First-principles data

defect chalcopyrite CdIn2Te4 by SevenNet-l3i5 (machine-learned potential) => atomic volume 37.5 Å^3/atom [expt.: volume = 34.10 Å³/atom (diffraction)]
Mo1 S2 Se2 Ta1 (space group P-6m2) by DFT-r2SCAN (remark: doubtful: it includes the strain energy of another functional's geometry) => formation energy -0.88 eV atom⁻¹
Ba2 Fe1 Nb1 O6 (space group P4/mmm), uniaxially strained by +1.2% along [001] by DFT-r2SCAN (remark: not the ground state) => density of states within about 0.2 eV of the Fermi energy 0.151 states/eV per atom, spin polarisation near the Fermi level -56.92 %, largest atomic spin magnetic moment 3.791 μB, E_strain 0.940 meV per atom, uniaxial normal stress (compression negative) 1.860 GPa
ordered Sn0.5Ge0.5O2 (space group Pmn21) by DFT-PBEsol => effective mass of electrons 0.19 m_0
ordered HfTe0.5Se0.5S, 2D sheet, biaxially strained in plane by +1.5% by DFT-PBEsol => CBM depth below vacuum 5.00 eV
Hf1 O2 (space group P6422), at a pressure of 1 GPa by PET-OMAD-S (machine-learned potential) => atomic volume 21.7 Å^3/atom [expt.: Hf1 O2 (P21/c) at ambient pressure: volume = 11.53 Å³/atom (diffraction)]
cubic LaAlO3 (space group Pm-3m), ε_biax = -0.5% in the (001) plane by DFT-PBE => effective mass of electrons 0.55 m_0
Nb1 S1 Se1 (space group R3m) by PBE+D3(BJ) => atomic volume 19.7 Å^3/atom
ordered K0.5Li0.5HTe (space group Pm) by MACE-MPA-0 (machine-learned potential) => frequency of the lowest Γ-point optical mode (negative values denote imaginary frequencies) 33.16 cm⁻¹
N4 Ru3 W1 (space group P-3m1) by PET-MAD-S 1.6 (machine-learned potential) => formation energy 0.26 eV atom⁻¹
Bi3 Sb1 Te6, 2D sheet, +0.5% uniaxial strain along the shortest lattice vector by DFT-r2SCAN (remark: doubtful) => ionization potential (IP) 5.51 eV
Ge by DFT-r2SCAN (remark: without LO-TO splitting) => highest Γ-point phonon frequency 300 cm⁻¹ [expt.: highest zone-centre phonon = 300.7 cm⁻¹ (diamond, single crystal, 298 K, Raman scattering)]
Cu1 I1, 2D sheet by PET-OMat-S (machine-learned potential) => formation energy -0.25 eV atom⁻¹
ordered AlAs0.5Sb0.5 (space group P-4m2) by PBE+D4 => frequency of the lowest Γ-point optical mode (negative values denote imaginary frequencies) 75.46 cm⁻¹
ordered Ta0.5Nb0.5C (space group P-6m2), at 5 GPa, starting from the P-6m2 structure by DFT (LDA) => atomic volume 12.5 Å^3/atom
Al1 B3 N4 (space group Pmm2) by GW (G0W0@PBE) => calculated Eg 4.14 eV
Al4 N3 P1 (space group Pm) by PET-MAD-S 1.6 (machine-learned potential) => frequency of the lowest Γ-point optical mode (negative values denote imaginary frequencies) 181.8 cm⁻¹
B5 C1 Mg3 (space group Amm2), ε_biax = +1.2% in the (010) plane by vdW-DF-cx => density of states within about 0.2 eV of the Fermi energy 0.157 states/eV per atom
Pb1 Te3 Ti1 (space group R3m) by rev-vdW-DF2 => formation energy -0.47 eV atom⁻¹
Al3 As2 B3 N4 (space group P3m1) by optB88-vdW => density of states within about 0.4 eV of the Fermi energy 0.128 states/eV per atom
CoPdSi2 (space group P21), -3% biaxial strain in the (001) plane by DFT-PBEsol => distance from palladium to the furthest atom in its first coordination sphere 2.954 Å, strain along the (001) plane normal 4.847 %
Cd2 Se2 Sn1 Te1 (space group Imm2) by PET-MAD-S 1.6 (machine-learned potential) => atomic volume 26.0 Å^3/atom
HfZr5N6 (space group C2/m), +1.5% uniaxial strain along [010] by DFT-PBEsol => distance from zirconium to the furthest atom in its first coordination sphere 2.312 Å, average transverse strain -0.406 %
Al2NP (space group P3m1), +0.5% biaxial strain in the (0001) plane by DFT (LDA) => atomic volume 14.7 Å^3/atom